Task: estimate the G0W0 from r²SCAN+U result for spinel MnFe2O4 (Fd-3m) (start: r²SCAN+U).
Answer: Eg (G₀W₀ on r²SCAN+U) 1.81 eV, minimum spin-conserving direct band gap (G0W0 on r2SCAN+U) 1.81 eV, energy separation between spin-up and spin-down conduction band minima from single-shot GW on r2SCAN+U 2.09 eV and exchange splitting of the valence band maximum from G₀W₀ on top of r²SCAN+U 1.10 eV
Experiment gives MnFe2O4 (Fd-3m) an optical gap of 1.5 eV (nanostructure, 6 nm, diffuse reflectance).